Calculated properties

Al<sub>4</sub>Br<sub>6</sub>CO (space group R3m)
functional: r2SCAN+D3(BJ)
harmonic mean of the directional hole effective masses: 1.214 m₀

PbSnCdSe3 (space group P21/m)
functional: SOGGA
harmonic mean of the directional hole effective masses: 0.216 m₀

Ge<sub>7</sub>S<sub>2</sub>Se<sub>2</sub>Te<sub>3</sub> (space group R-3m)
functional: r2SCAN
remark: doubtful: the gap is so narrow that the bands may be inverted
harmonic mean of the directional hole effective masses: 0.022 m₀

Mg<sub>2</sub>BeCd<sub>3</sub>Se<sub>6</sub> (magnesium beryllium cadmium selenide) (space group P3m1)
functional: GLLB-SC
harmonic mean of the directional hole effective masses: 0.437 m₀

Cs<sub>2</sub>ZnSi (cesium zinc silicide) (space group Cmcm), biaxially strained by -3% in the (001) plane, cell otherwise fixed
functional: BEEF-vdW
harmonic mean of the directional hole effective masses: 0.572 m₀
energy difference ΔE with respect to the unstrained lattice: 7.682 meV atom⁻¹
mean in-plane stress (negative in compression): -1.011 GPa

carbon dioxide (CO<sub>2</sub>) (space group Pnma)
functional: MVS
harmonic mean of the directional hole effective masses: 3.711 m₀

4H-gallium selenide, shear strain of +4.5% between the [1-100] and [11-20] directions
functional: GAM
harmonic mean of the directional hole effective masses: 0.277 m₀
lab value: GaSe (P63mc): hole mass 1.33 m_e (film, 2 layers, in the basal plane, room-temperature ARPES)

C<sub>6</sub>H<sub>18</sub>B<sub>3</sub>Cl<sub>6</sub>N<sub>3</sub>Ge<sub>3</sub> (space group R3c)
functional: r2SCAN+D3(BJ)
remark: doubtful
harmonic mean of the directional hole effective masses: 6.037 m₀

Mg2YTaO6 (space group R3)
functional: r2SCAN
remark: doubtful
harmonic mean of the directional hole effective masses: 3.537 m₀

Hg<sub>3</sub>Mg<sub>5</sub>S<sub>7</sub>Se (space group P3m1)
functional: BEEF-vdW
harmonic mean of the directional hole effective masses: 0.402 m₀

S<sub>4</sub>SbSr (space group P-1)
functional: r2SCAN
harmonic mean of the directional hole effective masses: 1.279 m₀

spinel ZnGa2O4 (space group Fd-3m)
functional: vdW-DF3-opt1
harmonic mean of the directional hole effective masses: 1.652 m₀

AsBiO<sub>2</sub>Sr<sub>2</sub>Te<sub>3</sub> (space group Cm), at the lattice parameters of Sr<sub>2</sub>BiSbO<sub>2</sub>Te<sub>3</sub>
functional: PBEsol
harmonic mean of the directional hole effective masses: 0.244 m₀

Si2H6O2S (space group Cmcm)
functional: r2SCAN+D3(BJ)
harmonic mean of the directional hole effective masses: 1.847 m₀

cubic CaSiO3 perovskite (space group Pm-3m), at 3 GPa
functional: r2SCAN
harmonic mean of the directional hole effective masses: 0.878 m₀

CsS<sub>3</sub>Si (space group P-1)
functional: LDA
remark: doubtful
harmonic mean of the directional hole effective masses: 1.440 m₀

Na<sub>4</sub>SnPb<sub>3</sub>Br<sub>12</sub> (sodium tin lead bromide) (space group I4/m)
functional: PBEsol
harmonic mean of the directional hole effective masses: 0.194 m₀

MgCdHg4Se2Te4 (space group C2)
functional: r2SCAN
remark: doubtful
harmonic mean of the directional hole effective masses: 0.719 m₀

C<sub>17</sub>H<sub>22</sub>B<sub>10</sub> (space group P-1), at 0.5 GPa
functional: TASK
remark: doubtful
harmonic mean of the directional hole effective masses: 5.509 m₀

CsLaSn<sub>2</sub>O<sub>6</sub> (cesium lanthanum tin oxide) (space group P4/mmm)
functional: PBEsol
remark: doubtful
harmonic mean of the directional hole effective masses: 2.037 m₀

OScSi (space group R-3m)
functional: optB88-vdW
remark: doubtful: the gap is so narrow that the bands may be inverted
harmonic mean of the directional hole effective masses: 0.874 m₀

SrZrSeO6 (space group P312)
functional: PBEsol
harmonic mean of the directional hole effective masses: 4.827 m₀

aluminum nitride (AlN), shear strain of +3% between the [1-100] and [11-20] directions
functional: HSEsol
remark: doubtful: the result may have an error that comes from the set-up or the analysis
harmonic mean of the directional hole effective masses: 0.674 m₀

I<sub>2</sub>OS (space group P2<sub>1</sub>/m)
functional: AK13
harmonic mean of the directional hole effective masses: 0.812 m₀

Ne (space group Im-3m)
functional: HSE06+D3
remark: doubtful: two programs disagree under rVV10
harmonic mean of the directional hole effective masses: 4.816 m₀

Mg<sub>6</sub>Pb<sub>2</sub>SSe<sub>4</sub>Te<sub>3</sub> (space group Fmm2), biaxially strained by -3% in the (001) plane, cell otherwise fixed
functional: PBEsol+D3(BJ)
harmonic mean of the directional hole effective masses: 1.611 m₀

Ca2LaBiO6 (space group R-3)
functional: PBEsol
remark: doubtful
harmonic mean of the directional hole effective masses: 2.760 m₀

Al<sub>2</sub>BGa<sub>2</sub>P<sub>5</sub> (space group R3m)
functional: PBEsol
harmonic mean of the directional hole effective masses: 0.268 m₀

CsAuSe<sub>2</sub> (cesium gold selenide) (space group P4/mbm), at 0.5 GPa
functional: AK13
remark: doubtful
harmonic mean of the directional hole effective masses: 1.570 m₀

Ba<sub>4</sub>ClHN<sub>2</sub> (space group R-3m)
functional: PBEsol
harmonic mean of the directional hole effective masses: 1.346 m₀

magnesium metaphosphate (MgP<sub>2</sub>O<sub>6</sub>) (space group C2/m)
functional: r2SCAN
remark: doubtful
harmonic mean of the directional hole effective masses: 1.891 m₀

C<sub>12</sub>H<sub>14</sub>N<sub>4</sub>O<sub>6</sub>Hg (space group P-1), at the lattice parameters of C<sub>12</sub>H<sub>14</sub>N<sub>4</sub>O<sub>6</sub>Zn
functional: r2SCAN
remark: doubtful
harmonic mean of the directional hole effective masses: 3.620 m₀